DFT results

formula, space group, case, functional, remark, result, experiment
zinc-blende AlP, F-43m, "interstitial Si, charge +2, no free-carrier scattering, 1e20 defects/cm³", r2SCAN + T-matrix and Boltzmann transport, "this method missed its lab check on dopants that give free carriers; the defect's scattering is probably a little low; rough, as an atom is too loosely held to be harmonic", "κL (300 K, massless defect, IFC perturbation only) 35.8 W/m·K", -
ZnInGaO4, R3m, "Ca on Ga's site, ordered model, charge -1, no free-carrier scattering, 1e20 defects/cm³, averaged over directions", r2SCAN + T-matrix and Boltzmann transport, "this method missed its lab check on dopants that give free carriers; the defect's scattering is probably a little low; the real, disordered material conducts heat much less well", "κL (300 K, defect IFC perturbation only) 21.7 W/m·K", -
wurtzite indium nitride, No. 186, -, HSE06 (partly with r2SCAN force constants) + Boltzmann transport (3- and 4-phonon and isotope scattering), only informally compared with measurements, lattice thermal conductivity perpendicular to the c axis at 300 K 130 W/m·K; κL ∥ c at 300 K 137 W/m·K, thermal conductivity = 120 W/(m K) (295 K)
rutile GeO2, P42/mnm, -, HSE06 (partly with r2SCAN force constants) + Boltzmann transport (3- and 4-phonon and isotope scattering), not checked against measurements, lattice thermal conductivity perpendicular to the c axis at 300 K 43.4 W/m·K; κL ∥ c at 300 K 70.6 W/m·K, "GeO2 (P42/mnm): thermal conductivity = 52.9 W/(m K) (film, 1100 nm, along c, 300 K, time-domain thermoreflectance)"
4H-silicon carbide, -, "Se substituting for C, 4H, C h-site, charge state 0, defect density 1e20 cm-3, isotropic average", PBEsol (partly with r2SCAN force constants) + T-matrix and Boltzmann transport, "the same calculation in r2SCAN missed its lab check; from a small supercell, whose images affect the defect strongly", κph at 300 K for a 20 nm phonon-boundary scattering length 23.1 W/m·K; κph at 300 K for a 100 nm phonon-boundary scattering length 45.5 W/m·K; κph at 300 K for a 1000 nm phonon-boundary scattering length 74.3 W/m·K, -
periclase (magnesium oxide), -, "Br substituting for O, q = +1, n_def = 1 × 10²⁰ cm⁻³, no scattering by free carriers", HSE06 (partly with r2SCAN force constants) + T-matrix and Boltzmann transport, the same calculation in r2SCAN missed its lab check on dopants that give free carriers; the defect's scattering is probably a little low, κph at 300 K for a 20 nm phonon-boundary scattering length 15.2 W/m·K; κph at 300 K for a 100 nm phonon-boundary scattering length 22.8 W/m·K; κph at 300 K for a 1000 nm phonon-boundary scattering length 30.5 W/m·K, -
B4 zinc oxide, -, "F substituting for O, q = +1, n_def = 1 × 10²⁰ cm⁻³, no scattering by free carriers", r2SCAN + T-matrix and Boltzmann transport, this method missed its lab check on dopants that give free carriers; the defect's scattering is probably a little low, lattice thermal conductivity perpendicular to the c axis at 300 K 39.1 W/m·K; κL ∥ c at 300 K 42.1 W/m·K, -
β-Si3N4, P63/m, "Fe on Si's site, charge -2, 4 unpaired electrons, no free-carrier scattering, 1e20 defects/cm³, averaged over directions", PBEsol (partly with r2SCAN force constants) + T-matrix and Boltzmann transport, the same calculation in r2SCAN missed its lab check on dopants that give free carriers; the defect's scattering is probably a little low; leaves out scattering by the defect's spin or reorientation; may not be converged in the phonon mesh; this method makes the pure crystal's conductivity far too high; sensitive to a small gap between the defect's levels, "κL (300 K, defect IFC perturbation only) 68.5 W/m·K", -
zinc-blende boron nitride, -, "Ta substituting for B, charge q = 0, 2S = 2, n_def = 1×10²⁰ cm⁻³", r2SCAN + T-matrix and Boltzmann transport, this method missed its lab check; leaves out scattering by the defect's spin or reorientation, κph at 300 K for a 20 nm phonon-boundary scattering length 54.6 W/m·K; κph at 300 K for a 100 nm phonon-boundary scattering length 130 W/m·K; κph at 300 K for a 1000 nm phonon-boundary scattering length 215 W/m·K, -
alpha-Al2O3, R-3c, "interstitial Fe, charge +2, no free-carrier scattering, 1e20 defects/cm³", HSE06 (partly with r2SCAN force constants) + T-matrix and Boltzmann transport, the same calculation in r2SCAN missed its lab check on dopants that give free carriers; the defect's scattering is probably a little low, lattice thermal conductivity perpendicular to the c axis at 300 K 29.3 W/m·K; κL ∥ c at 300 K 30.6 W/m·K, -
wurtzite aluminum nitride, No. 186, "Au substituting for Al, defects of charge -2 at 1×10²⁰ cm⁻³, no scattering by free electrons or holes, mean over crystal directions", r2SCAN + T-matrix and Boltzmann transport, "this method missed its lab check on dopants that give free carriers; the defect's scattering is probably a little low; may not be converged in the phonon mesh; rough, as an atom is too loosely held to be harmonic", "κL (300 K, defect IFC perturbation only) 145 W/m·K", -
cubic gallium antimonide, -, "Zn substituting for Ga, q = -1, no scattering by free electrons or holes", r2SCAN + T-matrix and Boltzmann transport, this method missed its lab check on dopants that give free carriers; the defect's scattering is probably a little low, "κL at 300 K with 1 × 10¹⁷ defects/cm³ 36.2 W/m·K; lattice thermal conductivity at 300 K for a defect concentration of 1 × 10¹⁸ cm⁻³ 36.2 W/m·K; kL (300 K, defect conc. 1e19 cm⁻³) 35.9 W/m·K; lattice thermal conductivity at 300 K for a defect concentration of 1 × 10²⁰ cm⁻³ 33.1 W/m·K; phononic thermal conductivity at 300 K with 1 × 10²¹ defects per cubic centimetre 22.2 W/m·K", -
beta-Ga2O3, C2/m, "Pt on Ga's site, octahedral Ga site, charge +1, no free-carrier scattering, 1e20 defects/cm³, averaged over directions", HSE06 (partly with r2SCAN force constants) + T-matrix and Boltzmann transport, the same calculation in r2SCAN missed its lab check on dopants that give free carriers, lattice thermal conductivity at 300 K with defect scattering from the mass difference only 13.6 W/m·K, -
diamond cubic Si, Fd-3m, "interstitial Zn, neutral", PBEsol (partly with r2SCAN force constants) + T-matrix and Boltzmann transport, "the same calculation in r2SCAN missed its lab check; from a small supercell, whose images affect the defect strongly", "κL at 300 K with 1 × 10¹⁷ defects/cm³ 131 W/m·K; lattice thermal conductivity at 300 K for a defect concentration of 1 × 10¹⁸ cm⁻³ 127 W/m·K; kL (300 K, defect conc. 1e19 cm⁻³) 108 W/m·K; lattice thermal conductivity at 300 K for a defect concentration of 1 × 10²⁰ cm⁻³ 64.0 W/m·K; phononic thermal conductivity at 300 K with 1 × 10²¹ defects per cubic centimetre 25.6 W/m·K", -
diamond-cubic germanium, -, "Sn on a lattice site, charge-neutral", r2SCAN + T-matrix and Boltzmann transport, this method missed its lab check, "κL at 300 K with 1 × 10¹⁷ defects/cm³ 60.4 W/m·K; lattice thermal conductivity at 300 K for a defect concentration of 1 × 10¹⁸ cm⁻³ 60.2 W/m·K; kL (300 K, defect conc. 1e19 cm⁻³) 58.3 W/m·K; lattice thermal conductivity at 300 K for a defect concentration of 1 × 10²⁰ cm⁻³ 48.8 W/m·K; phononic thermal conductivity at 300 K with 1 × 10²¹ defects per cubic centimetre 29.7 W/m·K", -
bromellite (beryllium oxide), -, "N substituting for O, defects of charge -1 at 1×10²⁰ cm⁻³, no scattering by free electrons or holes, mean over crystal directions", PBEsol (partly with r2SCAN force constants) + T-matrix and Boltzmann transport, the same calculation in r2SCAN missed its lab check on dopants that give free carriers; the change in the bonds probably reaches beyond the atoms calculated, lattice thermal conductivity at 300 K with defect scattering from the mass difference only 366 W/m·K, -